| Compound | Space group | Method | Result | expt. |
|---|---|---|---|---|
| Sc3BeC | Pm-3m | r²SCAN | magnetic moment per atom 0.18 μ_B/atom | - |
| potassium permanganate | Pnma | r²SCAN+U | magnetic moment per atom 0.00 μ_B/atom | - |
| H1 La1 O2 | I4/mcm | diffusion Monte Carlo on cohesion (with LDA's fixed nodes, against r²SCAN+rVV10) | change in cohesive energy on going from DFT to diffusion QMC -0.04 eV per atom | - |
| MgGa2S4 | I-4 | r²SCAN | average volume per atom 22.2 Å3/atom | MgGa2S4 (C2/c): volume 20.81 Å³/atom (diffraction) |